{"compound": "Pd6CoAl2", "space_group": "Fmmm", "method": "PBEsol+SOC", "remark": "not the ground state", "total magnetic moment per atom [μB per atom]": 0.2}
{"compound": "cubic FeMnMoZn", "space_group": "F-43m", "method": "MS2", "remark": "doubtful", "total magnetic moment per atom [μB per atom]": 1.2}
{"compound": "PdFeCl4", "space_group": "I-4", "system": "spins up-up-down-down", "method": "HSE06 hybrid DFT", "total magnetic moment per atom [μB per atom]": 0.0}
{"compound": "Fe7Ni", "space_group": "Pmmm", "method": "DFT (PBEsol)", "total magnetic moment per atom [μB per atom]": 2.1}
{"compound": "tetragonal BaO6PbV2", "space_group": "P4/mmm", "method": "DFT (PBEsol)", "total magnetic moment per atom [μB per atom]": 0.1}
{"compound": "tetragonal NbO6TaV", "space_group": "P42nm", "system": "spins ferromagnetic", "method": "optPBE-vdW", "total magnetic moment per atom [μB per atom]": 0.3}
{"compound": "tetragonal Cd2Co5Fe", "space_group": "I4/mmm", "method": "r2SCAN meta-GGA", "total magnetic moment per atom [μB per atom]": 1.4}
{"compound": "tetragonal AsCoCu", "space_group": "P4/nmm", "method": "HSE06 hybrid DFT", "total magnetic moment per atom [μB per atom]": 0.5}
{"compound": "rhombohedral Cu2MnO6Te", "space_group": "R3", "system": "+1.5% biaxial strain in the (0001) plane, other dimensions held", "method": "DFT (PBEsol)", "remark": "doubtful", "total magnetic moment per atom [μB per atom]": 0.1}
{"compound": "monoclinic LiO5PV", "space_group": "C2/m", "method": "revTPSS", "total magnetic moment per atom [μB per atom]": 0.1}
{"compound": "tetragonal O6Pb2RuTa", "space_group": "P4/mmm", "system": "-1% biaxial strain in the (110) plane", "method": "DFT (PBEsol)", "total magnetic moment per atom [μB per atom]": 0.1}
{"compound": "Zn3GaFeO6", "space_group": "R3m", "system": "on the lattice of Zn3InFeO6", "method": "DFT (PBEsol)", "total magnetic moment per atom [μB per atom]": 0.2}
{"compound": "tetragonal AsTeU", "space_group": "P4/nmm", "system": "+4.5% biaxial strain in the (001) plane", "method": "HISS", "remark": "doubtful: the run may have ended in a false, metastable or unconverged electronic or spin state", "total magnetic moment per atom [μB per atom]": 0.7, "experimental value": "unstrained AsTeU (I4/mmm): saturation moment per atom 0.43 μB (magnetization)"}
{"compound": "tetragonal CoF3K", "space_group": "P4/mmm", "method": "SCAN", "total magnetic moment per atom [μB per atom]": 0.0}
{"compound": "orthorhombic Mn4Ni2PdPt", "space_group": "Cmmm", "system": "at 10 GPa", "method": "vdW-DF-cx", "total magnetic moment per atom [μB per atom]": 0.9}
{"compound": "tetragonal Co2NbNi", "space_group": "P4/mmm", "method": "SOGGA11", "total magnetic moment per atom [μB per atom]": 0.2}
{"compound": "V2SnPt2Te10", "space_group": "Cm", "method": "rVV10", "total magnetic moment per atom [μB per atom]": 0.2}
{"compound": "orthorhombic CoFeSi", "space_group": "Pnma", "system": "at 5 GPa", "method": "HSE06 hybrid DFT", "remark": "doubtful: the run may have ended in a false, metastable or unconverged electronic or spin state", "total magnetic moment per atom [μB per atom]": 1.2}
{"compound": "tetragonal Ge2LaMnPt", "space_group": "I-4m2", "system": "-3% biaxial strain in the (001) plane, other dimensions held", "method": "r2SCAN meta-GGA", "total magnetic moment per atom [μB per atom]": 0.0}
{"compound": "orthorhombic Cr2N4TiV", "space_group": "Pmm2", "system": "at 3 GPa", "method": "HSE06 hybrid DFT", "remark": "doubtful", "total magnetic moment per atom [μB per atom]": 0.4}
{"compound": "orthorhombic Fe3MnNi5Pd", "space_group": "Pmm2", "method": "DFT-LDA", "total magnetic moment per atom [μB per atom]": 1.2}
{"compound": "monoclinic CrInTe4", "space_group": "P2/m", "method": "HSE06 hybrid DFT", "total magnetic moment per atom [μB per atom]": 0.0}
{"compound": "triclinic CuMnO2", "space_group": "P-1", "system": "-1% biaxial strain in the (001) plane", "method": "DFT (PBEsol)", "total magnetic moment per atom [μB per atom]": 0.0}
{"compound": "orthorhombic CrCu2Se4Si", "space_group": "Pmn21", "method": "DFT (PBEsol)", "total magnetic moment per atom [μB per atom]": 0.5}
{"compound": "tetragonal AlCCoNi2", "space_group": "P4/mmm", "method": "r2SCAN meta-GGA", "total magnetic moment per atom [μB per atom]": 0.3}
{"compound": "fluorite AmO2", "method": "r2SCAN meta-GGA", "total magnetic moment per atom [μB per atom]": 1.7}
{"compound": "tetragonal Cu2FeNi", "space_group": "I-4m2", "method": "PBEsol+SOC", "total magnetic moment per atom [μB per atom]": 0.8}
{"compound": "ludlamite (Fe3H8O12P2)", "method": "r2SCAN meta-GGA", "total magnetic moment per atom [μB per atom]": 0.5}
{"compound": "monoclinic Co3Fe5NiPd", "space_group": "Cm", "system": "+1.5% uniaxial strain along [010]", "method": "r2SCAN meta-GGA", "total magnetic moment per atom [μB per atom]": 2.1}
{"compound": "tetragonal Ag2Cu2Ni3", "space_group": "I4mm", "method": "r2SCAN meta-GGA", "total magnetic moment per atom [μB per atom]": 0.2}
{"compound": "tetragonal Al2BaMn2", "space_group": "I4/mmm", "method": "r2SCAN meta-GGA", "total magnetic moment per atom [μB per atom]": 0.0}
{"compound": "rutile O2V", "system": "-1.5% uniaxial strain along [110]", "method": "DFT (PBEsol)", "total magnetic moment per atom [μB per atom]": 0.3}